First-principles data

- InN (indium mononitride), +3% equibiaxial strain in (0001): DFT-HSE06 (remark: doubtful: the step to a band edge, which was taken from another method's bands, may not hold here) computed Eg (direct) 0.374 eV; vs experiment: unstrained InN (P63mc): band gap = 0.7 eV (300 K, direct)
- GeSiC₂ (P6₃mc), constrained to the TiSiC₂ lattice: DFT-PBE CBM effective mass 0.34 m_e
- B32 CdLi: PBEsol+SOC computed band gap Eg 0.00 eV
- TiSe₂O₆ (P2₁/c): HSE03 computed Eg (direct) 3.803 eV
- ZnMg₃S₃Se (Pmm2), -2% equibiaxial strain in (001): DFT-PBEsol mean atomic volume 22.2 Å³ per atom
- LiI (lithium iodide) (P6₃mc): PET-OMAD-S (machine-learned potential) mean atomic volume 31.8 Å³ per atom; vs experiment: LiI (Fm-3m): volume = 27.00 Å³/atom (diffraction)
- In₂GaP₂Bi (P3m1), (0001) biaxial strain, ε∥ = -1.5%, ε⊥ = 0: SevenNet-l3i5 (machine-learned potential) energy difference ΔE with respect to the unstrained lattice 4.510 meV/atom, direction-averaged in-plane stress σip (positive for tension) -1.780 GPa
- cadmium zinc telluride (Cd₃ZnTe₄) (P3m1): DFT (LDA) mh* (harmonic average over directions) 0.154 m_e
- SnSi₃O₈ (Cmmm): SevenNet-0+D3(BJ) (machine-learned potential) mean atomic volume 8.9 Å³ per atom
- chalcopyrite CuAlSe2 (I-42d): SevenNet-l3i5 (machine-learned potential) mean atomic volume 22.2 Å³ per atom; vs experiment: volume = 21.54 Å³/atom (diffraction)
- Y-Co-Ga-Al compound Y₂Co₈GaAl (Cmmm): DFT-PBEsol net magnetic moment μ 0.67 μB per atom
- orthorhombic dibarium silicate, (010) biaxial strain, ε∥ = +1.5%, ε⊥ = 0: DFT-PBEsol (remark: doubtful) mh* (harmonic average over directions) 2.862 m_e